Formula & Symmetry & System & experiment & Method & Remark & Result \\
\hline
Cs3ReO4 & I-42m & - & - & B3PW91 & - & calculated widest gap near the Fermi level 3.490 eV; calculated gap between filled and empty levels 3.490 eV \\
HfPt$_4$S$_2$Se$_8$ & P$\bar{3}$m1 & neutral vacant S site, 45-site supercell & - & GFN1-xTB (tight binding) & - & calculated gap between filled and empty levels 0.000 eV \\
Mg$_2$LaPt$_2$ & I4/mmm & (100)-oriented surface, film thickness 6.1 Å & - & N12 & doubtful & density of states within about 0.2 eV of the Fermi level 0.352 states/eV per atom \\
La5InSe4 & I4/m & (100) surface, 9.7 Å film & - & PBEsol & - & calculated band gap 0.00 eV \\
Ba$_3$Zn$_4$Ge$_2$ & C2/m & - & - & PET-MAD-S 1.6 (machine-learned potential) & - & shear modulus (Hill average) 22.98 GPa; Young's modulus (Hill average) 57.42 GPa; Poisson's ratio (Hill average) 0.249; longitudinal speed of sound in a polycrystal 3.557 km/s; transverse speed of sound in a polycrystal 2.056 km/s; elastic Debye temperature 224.3 K \\
PtS$_2$ & - & neutral Pt-on-S antisite defect in a sheet, 36-atom cell, S-rich growth conditions & - & r²SCAN & - & defect formation energy 3.40 eV \\
RbBa$_2$TaO$_5$ & Immm & (100)-oriented surface, film thickness 6.1 Å & - & HSE06 & - & surface energy 0.75 J/m2 \\
Bi$_3$SbS$_6$ & - & (110) thin film, thickness: approx. 8 Å, indexing: ordered cell, substitution: Te for outermost S & - & PBEsol & - & ionization energy 5.00 eV \\
Ti$_5$In & Cmmm & - & - & PBEsol & - & density of states within about 0.2 eV of the Fermi level 1.344 states/eV per atom; shear modulus (Hill average) 44.65 GPa; Young's modulus (Hill average) 118.7 GPa; Poisson's ratio (Hill average) 0.329; longitudinal speed of sound in a polycrystal 5.556 km/s; transverse speed of sound in a polycrystal 2.804 km/s \\
SiN2 & Pa-3 & Ru substituting for Si, 1 in 16 & - & mBEEF & - & net spin moment of the cell 1.999 μB; largest spin moment on one atom 1.427 μB \\
Ni$_4$CuIn & F$\bar{4}$3m & Zn dopant on a Ni site, on 1 of 16 sublattice sites & - & OFR2 & not the ground state; doubtful: it includes the strain energy of another functional's geometry & substitution energy -0.15 eV \\
Bi$_2$Ge$_3$O$_9$ & P6$_3$/m & Cd dopant on a Bi site, on 1 of 4 sublattice sites & - & r²SCAN & doubtful & mean distance from the doped site to its 3 nearest neighbours 2.253 Å \\
NiAlS$_2$ & I$\bar{4}$2d & (110)-oriented surface, film thickness 5.5 Å & - & PBEsol & - & net moment 0.25 μB/atom \\
Y$_2$PtAl & P4/mmm & - & - & MACE-MPA-0 (machine-learned potential) & without LO-TO splitting & top optical phonon 215 cm-1 \\
ZnP2 & Pna21 & - & - & LDA & - & mean electron mass 0.49 m_e \\
Y$_4$IrSi$_7$ & Cmcm & two solute atoms far from each other & - & optB88-vdW & doubtful: it includes the strain energy of another functional's geometry & interaction energy of the pair (negative for attraction) 0.722 eV \\
BaMg$_2$As$_2$O$_8$ & R$\bar{3}$ & Sn dopant on an As site, on 1 of 8 sublattice sites & - & PBEsol+SOC & - & net spin moment of the cell 1 μB; largest spin moment on one atom 0.478 μB; largest orbital moment on one atom, in size 0.179 μB \\
TiW & Cmme & - & - & PBEsol+DMFT & - & largest lasting moment of a d shell in the paramagnet 0.254 μB; largest instantaneous moment of a d shell 1.661 μB; mass enhancement of the quasiparticles 1.183 \\
Cu2MnGeSe4 & Pmn21 & neutral Ge vacancy, 32-atom cell & undoped Cu2MnGeSe4 (Pmn21): band gap = 1.48 eV & HSE06 & - & calculated widest gap near the Fermi level 0.368 eV; calculated gap between filled and empty levels 0.000 eV; net spin moment of the cell 16 μB; largest spin moment on one atom 4.403 μB \\
Pt2NiAl3 & P-4m2 & Pd substituting for Pt, 1 in 8 & - & PBEsol & - & substitution energy 0.72 eV \\
ordered Mo$_{0.75}$W$_{0.25}$SSe & Pm & - & - & HSE06+D3 & - & median energy of the optical transitions 5.054 eV; energy of mixing from WSSe and MoSSe in the Pnnm structure -1.492 meV/atom \\
ordered PbSr$_{0.5}$Ca$_{0.5}$Te$_2$ & P2/m & - & - & TM & - & energy of formation -1.05 eV/atom \\
ZrPdAs & P6$_3$/mmc & Au dopant on a Pd site, on 1 of 12 sublattice sites & - & r²SCAN & - & substitution energy 1.21 eV \\
CaInVF6 & P312 & neutral Xe interstitial, 27-atom cell, from the pure elements & - & HSE06 & doubtful: it includes the strain energy of another functional's geometry & defect formation energy 2.08 eV \\